Simulation summary

At the r²SCAN level, ZrRuCoGa intermetallic (space group P-42m) (remark: doubtful) shows a magnetization M of 0.0 Bohr magnetons per atom.
At the WC level, bcc Fe (space group Im-3m) shows a magnetization M of 2.1 Bohr magnetons per atom. Experiment gives it a saturation moment per atom of 2.22 μB (magnetization).